First-principles data

Ta-Mo-Be compound TaMo$_{2}$Be$_{2}$ (#127), wavelength: 633, thickness: 10 by r2SCAN meta-GGA => minimum plasma energy over polarizations 3.19 eV, ω$_{p}$,mid/ω$_{p}$,max (principal values) 0.57, reflectivity R(λ = 633 nm) 51 %, Q$_{LSP}$ (−ε′/ε″) at 633 nm 0.00, CIELAB lightness 77, colour coordinate a* 0.00
ordered Mg$_{0.25}$Hg$_{0.25}$Cd$_{0.5}$S (#121), (001) slab by r²SCAN+rVV10 => E$_{surf}$ 0.75 J m-2
Cd3ZnTe4 (I-42m), (102) surface by r²SCAN+rVV10 => E$_{surf}$ 0.39 J m-2
LaMgGaO4 (Pnma) by HSE06, on the structure from r²SCAN => optical dielectric constant ε$_{∞}$ calculated with HSE06 3.34
Y2Cr2O7 (I41/a) by r²SCAN+U => shear modulus μ 99 GPa, Young's modulus 257 GPa
copper zinc vanadium oxide (Cu$_{3}$ZnV$_{4}$O$_{14}$) (#1), gap: HSE06, wavelength: 193, period: 100, width: 30, height: 210 by Meep, on r²SCAN+U with the gap of HSE06 => wire-grid polarizer extinction ratio at 193 nm 50.7 dB, wire-grid polarizer transmittance at 193 nm 17 %
D0a NbNi$_{3}$ by r2SCAN meta-GGA => E$_{form}$ -0.28 eV/atom [experiment: formation enthalpy -130 kJ/mol (give or take 0.049, by calorimetry)]
ordered Cd$_{0.25}$Zn$_{0.75}$S (#121), temperature: 900, bands: hse06, carriers: holes, doping: 19 by AMSET without the carriers' screening of phonons (r²SCAN's bands fitted to HSE06's, with spin-orbit coupling) => hole mobility at 900 K (AMSET) 6 cm² V⁻¹ s⁻¹, AMSET-calculated p-type mobility at 900 K along the axis with the second-highest mobility 6 cm² V⁻¹ s⁻¹, POP share of the total hole scattering rate at 900 K (pure crystal) 93 %, 1/τ$_{POP}$ (holes, pure crystal, 900 K) 308.3 per ps, hole mobility at p = 10¹⁹ cm⁻³ and 900 K (AMSET) 5 cm² V⁻¹ s⁻¹, p-type conductivity at p = 10¹⁹ cm⁻³ and 900 K (AMSET) 9 S/cm
lead mercury oxide (PbHg$_{2}$O$_{4}$) (#12) by r2SCAN meta-GGA => magnetization M 0.00 Bohr magnetons per atom
yttrium scandium selenide (YScSe$_{3}$) (#63), (011) slab by r²SCAN+rVV10 => E$_{surf}$ 0.67 J m-2
ordered CdTe$_{0.5}$S$_{0.5}$ (#122) by r²SCAN+rVV10 => E$_{form}$ -0.63 eV/atom
Ti2Ta2In (I4/mmm) by r2SCAN meta-GGA => spectral bandwidth of optical hyperbolicity 0.00 eV, C* 9, CIELAB lightness 78, colour coordinate a* 4, CIE 1976 colour parameter b* 8, minimum plasma energy over polarizations 1.90 eV